Calculated properties

tetragonal AgIn2AsTe2 in No. 119 by DFT-HSE06 (remark: without LO-TO splitting) => highest optical phonon frequency at Γ 208 1/cm
rhombohedral LuAl3O6 in No. 146 by mBEEF => mean atomic volume 9.5 Å³/atom
hexagonal C40 titanium disilicide by HISS => mean atomic volume 13.7 Å³/atom [expt.: TiSi2 (Fddd): volume 14.14 Å³/atom (diffraction)]
monoclinic ordered In0.625Al0.375Sb in No. 8 by vdW-DF-cx (remark: doubtful: it includes the strain energy of another functional's geometry) => formation energy -0.09 eV/atom
In5P2Sb3 in R3m by PET-MAD-S 1.6 (machine-learned potential) => mean atomic volume 31.1 Å³/atom
Ga3In2P4Sb in Cm, on the lattice of Ga3In2As4Sb by DFT-HSE06 => calculated energy gap 0.73 eV
tetragonal InPd5As in No. 123 by DFT-HSE06 => frequency of the lowest Γ-point optical mode (negative values denote imaginary frequencies) 83.92 1/cm
tetragonal Au4CuGaAs in No. 123 by DFT-PBEsol (remark: without LO-TO splitting) => highest optical phonon frequency at Γ 176 1/cm
Ba2ZrNbO6 in Fm-3m by optB88-vdW => calculated energy gap 0.00 eV
Ge7STe6 in R-3m, on the lattice of Sn7STe6 by DFT-PBEsol => calculated minimum direct energy gap 0.614 eV
NiAs-type SnCu by BEEF-vdW (remark: without LO-TO splitting) => highest optical phonon frequency at Γ 205 1/cm
W4Si7Ge in Imm2 by DFT-HSE06 => formation energy -0.31 eV/atom
cubic Ta5Mo3 in No. 229 by DFT-PBEsol (remark: without LO-TO splitting) => highest optical phonon frequency at Γ 223 1/cm
MgCd4S2Se3 in R3m by DFT-PBEsol => B_0 54 GPa
orthorhombic Co5Al in No. 65 by EAM (force field) => frequency of the lowest Γ-point optical mode (negative values denote imaginary frequencies) 161.2 1/cm
monoclinic ordered In0.5Ga0.25Al0.25P0.75Sb0.25 in No. 8 by HISS => calculated energy gap 1.23 eV
HfCuAl in Immm by DFT-PBEsol => mean atomic volume 16.1 Å³/atom
monoclinic Pt2GeO6 in No. 12 by DFT-r2SCAN => calculated minimum direct energy gap 2.200 eV
wurtzite magnesium selenide in No. 186, (11-20)-plane biaxial strain: +1.5%, cell clamped out of plane by PET-OMat-S (machine-learned potential) => E_strain 3.679 meV/atom, ⟨σ_∥⟩ (tension positive) 1.419 GPa
RuIrGa2 in P4/mmm by PBEsol+DMFT => largest persistent d-electron local moment in the paramagnet 0.070 μ_B, maximum short-time (τ = 0) d-shell moment 1.417 μ_B, quasiparticle mass renormalisation 1.079
trigonal ordered SnSSe0.5Te0.5 in No. 156 by r2SCAN+rVV10 => D(E) averaged from about 0.2 eV below to about 0.2 eV above E_F 0.190 states/eV per atom
trigonal RbNaAsH in No. 156 by DFT-PBEsol => mean atomic volume 25.6 Å³/atom
cubic NiAlGe in No. 216, at 8 GPa by DFT (LDA) => D(E) averaged from about 0.2 eV below to about 0.2 eV above E_F 0.316 states/eV per atom, ⟨v_F⟩ 9.351 10⁵ m/s
trigonal KMgPCl6 in No. 149, biaxial ε_∥ = +2.4%, (10-10) plane by SevenNet-0+D3(BJ) (machine-learned potential) => mean atomic volume 28.5 Å³/atom